First-principles data

Experiment gives YAu (Pm-3m) a volume of 22.54 Å³/atom (diffraction). Within DFT (PBEsol), B2 YAu (Pm-3m) is found to have a volume of 22.3 Å³/atom.
Within HSE06@PBE, ordered Sn0.625Ge0.375O (Cm) (under 1.5 GPa) is found to have a calculated band gap of 2.04 eV.
Within MACE-MPA-0 (machine-learned potential), ordered MgGe0.5Sn0.5N2 (Pc) ((001) plane strained biaxially by +2%) is found to have an energy relative to the unstrained cell of 7.454 meV/atom and a mean in-plane stress, positive in tension of 4.455 GPa.
Within BLYP, LiScF4 (lithium scandium tetrafluoride) (R-3m) is found to have a volume of 11.7 Å³/atom.
ordered Mg0.25Cd0.5Zn0.25O (Pm) ((100) plane strained biaxially by -1.6%) was studied in MACE-MPA-0 (machine-learned potential), where its energy relative to the unstrained cell equals 3.178 meV/atom and its mean in-plane stress, positive in tension equals -2.266 GPa.
AlC2Nb3 (P63/mmc) (-1.5% uniaxial strain parallel to [0001]) was studied in MACE-MPA-0 (machine-learned potential), where its energy relative to the unstrained cell equals 2.663 meV/atom and its uniaxial stress, positive in tension equals -4.108 GPa.
cotunnite HfO2 (Pnma) (at 3 GPa) was studied in DFT (PBE), where its mean electron mass equals 0.90 m_e.
Within WC, Co3Fe4Ni (Pmm2) ((010) plane strained biaxially by +2%) is found to have a density of states within about 0.2 eV of the Fermi level of 1.112 states/eV per atom, a spin polarisation near the Fermi level of -53.41 % and a largest spin moment on one atom of 2.560 μB.
Within DFT (PBEsol), CN3Nb4 (P-3m1) ((11-20) plane strained biaxially by -0.8%) is found to have a lattice constant a of 2.970 Å, a lattice constant c of 10.85 Å, a density of 8.472 g/cm³, a mean distance to the nearest neighbour of 2.169 Å, a shortest distance from Nb to its first shell of neighbours of 2.165 Å and a longest distance from Nb to its first shell of neighbours of 2.228 Å.
Within PW91, Mo4AlSe8 (F-43m) (remark: doubtful) is found to have a density of states within about 0.4 eV of the Fermi level of 0.381 states/eV per atom.
Cr7O12Pt (R-3) was studied in r2SCAN meta-GGA, where its largest spin moment on one atom equals 3.070 μB.
Within optB88-vdW, AgInO (Pma2) is found to have a density of states within about 0.4 eV of the Fermi level of 0.149 states/eV per atom.